Computed values

At the rev-vdW-DF2 level, a neutral vanadium-site vacancy (v_V) in trigonal CV₂ (space group P-3m1, No. 164) (27-atom host supercell, V-rich regime) (remark: doubtful: it includes the strain energy of another functional's geometry) shows a defect formation energy of 4.49 eV. At the DFT-r2SCAN level, a neutral Ta-on-Mo antisite (TaMo) in rhombohedral TaMo₃ (space group R-3m, No. 166) (32 atoms/cell) shows an electronic density of states near the Fermi level (within about 0.4 eV) of 0.485 states/eV per atom. According to MS2, Hf substituting for Nb in NbWSi4 (space group C2/m) (under -3% of biaxial strain in the (001) plane ({101} on the underlying tetragonal axes), 25% Hf) has an electronic density of states near the Fermi level (within about 0.4 eV) of 0.248 states/eV per atom. At the DFT-PBEsol level, the (110) surface of MgLuYAl (space group F-43m) (10.2 Å film) shows a work function Φ of 3.90 eV. According to DFT-PBE, the (001) surface of tetragonal MgCuAs (space group P4/nmm, No. 129) (t_film = 19.0 Å) has a calculated band-gap energy of 0.00 eV. According to PET-OMAD-S (machine-learned potential), a neutral Nb vacancy in delta′-NbN (space group P63/mmc) (36-atom cell, N-rich) has a defect formation energy of -0.95 eV. At the DFT (LDA) level, a neutral Si-on-Ge antisite (SiGe) (site 4 of 15) in trigonal ordered Si₀.₀₆₂₅Ge₀.₉₃₇₅ (space group P3m1, No. 156) (48-atom host supercell, Ge-rich regime) (remark: doubtful: it includes the strain energy of another functional's geometry) shows a defect formation energy of -0.29 eV. According to DFT-PBEsol, Pb substituting for In (site 2 of 3) in In3Ga2P3As2 (space group Cm) (1 in 9) has a calculated HOMO-LUMO gap of 0.000 eV. According to DFT-PBE, a neutral Si-site vacancy (VSi) (site 1 of 3) in trigonal TaSiC₂ (space group P3m1, No. 156) (36 atoms/cell) has an electronic density of states near the Fermi level (within about 0.4 eV) of 0.326 states/eV per atom. At the DFT-PBEsol level, the (0001) surface of D019 WIr3 (space group P63/mmc) (4.4 Å film) shows a γ_surf of 2.88 J/m². According to DFT-PBE, the (100) surface of monoclinic InSn (space group C2/m, No. 12) (t_film = 10.8 Å) (remark: doubtful: it includes the strain energy of another functional's geometry) has a γ_surf of 0.27 J/m². At the revPBE level, tetragonal Sr₂ZrRuO₆ (space group I4/m, No. 87) shows a mean atomic volume of 13.6 A^3/atom. At the HSE06@PBE level, a neutral Al interstitial in LiAlW2O8 (space group P2) (24-atom cell) shows a calculated max. energy gap near EF of 2.462 eV, a calculated HOMO-LUMO gap of 0.756 eV, a total spin moment ms of the cell of 1.001 μ_B and a maximum atom-resolved spin moment of 0.205 μ_B. According to DFT-HSE06, a neutral vanadium-on-W antisite in orthorhombic WVS₄ (space group Amm2, No. 38) (-3% biaxial strain in the (10-10) plane, 24-atom supercell) has a total spin moment ms of the cell of 4.759 μ_B and a maximum atom-resolved spin moment of 0.963 μ_B. At the rVV10 level, a sheet of Ge2SSe (space group P21/m) (1 layer) shows an ionisation energy of 4.85 eV. As measured, Ge2SSe (alloy, Pnma) has an ionisation energy of 5.6 eV (XPS). According to DFT-PBE, a Ge-on-P substitution (GeP) (next to 4 In) in tetragonal ordered Al₀.₂In₀.₄Ga₀.₄P (space group I-4m2, No. 119) (1-in-25 replacement) has a lattice constant a of 4.007 Å, a c of 28.79 Å, an average nearest-neighbor distance at the 4-coordinate dopant site of 2.585 Å and a relative variation of the volume per atom of 0.512 %. According to vdW-DF-cx, a Mo-on-Hf substitution (MoHf) in rhombohedral HfZrCN (space group R3m, No. 160) (1-in-7 replacement) has an electronic density of states near the Fermi level (within about 0.4 eV) of 0.229 states/eV per atom. At the DFT-r2SCAN level, HfThSi2O8 (space group I-4m2) shows a calculated max. energy gap near EF of 5.223 eV and a calculated HOMO-LUMO gap of 5.223 eV. At the DFT-PBE level, the (010) surface of rhombohedral ordered PbS₀.₂Se₀.₄Te₀.₄ (space group R3m, No. 160) (t_film = 4.4 Å) shows an electron affinity χ of 3.33 eV. At the DFT-PBEsol level, rhombohedral HfSiC₂ (space group R3m, No. 160) shows a mean atomic volume of 13.0 A^3/atom. According to DFT-PBE, a Zn-on-Cu substitution (ZnCu) in C15 MgCu₂ (1-in-16 replacement) has a substitution energy of -0.22 eV. According to PET-OMat-S (machine-learned potential), the (100) surface of tetragonal ordered Hf₀.₅Ti₀.₅O₂ (space group P-42₁m, No. 113) (t_film = 9.5 Å) has a γ_surf of 0.85 J/m². At the DFT-r2SCAN level, a P-on-Se substitution (P_Se) (3-fold site) in hexagonal Nb₄VSe₈ (space group P6₃/mmc, No. 194) (1-in-16 replacement) shows a substitution energy of 1.32 eV. At the PET-MAD-S 1.6 (machine-learned potential) level, tetragonal Li₄AgCl₅ (space group I4/mmm, No. 139) shows a bulk modulus B of 37 GPa.